Calculated properties

LiInGa4Se8 (P-42m, #111); PET-OMAD-S (machine-learned potential); VRH shear modulus G: 17.28 GPa; E_Hill: 44.07 GPa; elastic modulus C11: 57.37 GPa; elastic modulus C12: 40.49 GPa; elastic modulus C13: 19.26 GPa; elastic modulus C33: 37.88 GPa
C4H4N2O3 (P-1, #2), pressurized to 1.5 GPa; DD-r2SCANH; computed direct band gap: 5.245 eV
La4Ti3O12 (R-3, #148), pressurized to 12 GPa; DFT-PBEsol; V/N: 11.3 Å^3/atom [lab value: La4Ti3O12 (R-3) at ambient pressure: volume 12.33 Å³/atom (diffraction)]
TiMn2S6 (C2/m, #12), pressurized to 2 GPa; rev-vdW-DF2; V/N: 17.2 Å^3/atom